| Crystal | Symmetry | System | Theory | Remark | Result | expt. |
|---|---|---|---|---|---|---|
| SrMoNiP₂ | No. 119 | - | TM | - | density of states within about 0.2 eV of the Fermi level 0.454 states/eV per atom | - |
| TiO₂ | No. 15 | - | GGA-PBEsol | doubtful | energy of formation -3.0 eV/atom | TiO2 (phase not stated): formation enthalpy -3.246 eV/atom (298.15 K) |
| IrNi | R-3m | (10-10) surface, 3.8 Å film | vdW-DF | - | work function 4.6 eV | - |
| ordered Ba₀.₅Ca₀.₅ | No. 166 | yttrium replacing calcium (YCa), 1 in 16 | vdW-DF2 | doubtful: it includes the strain energy of another functional's geometry | substitution energy 0.6 eV | - |
| YMoN₃ | No. 26 | (010) face, 11.8 Å film | HSE | - | mean distance to the nearest neighbour 1.917 Å; distance between the film's outermost nuclei 10.34 Å; shortest distance between two atoms 1.765 Å | - |
| NaAgV2O4F4 | P2/c | neutral Ag vacancy, 48-atom cell | N12 | - | net spin moment of the cell 1 μB; largest spin moment on one atom 0.198 μB | - |
| MoNCl₃ | No. 2 | freestanding sheet, 1 layer | N12 | - | electron affinity 5.9 eV | - |
| L12 Pt₃Sn | No. 221 | - | vdW-DF2 | doubtful: it includes the strain energy of another functional's geometry | energy of formation -0.1 eV/atom | formation enthalpy -0.5204 eV/atom (298 K, direct calorimetry) |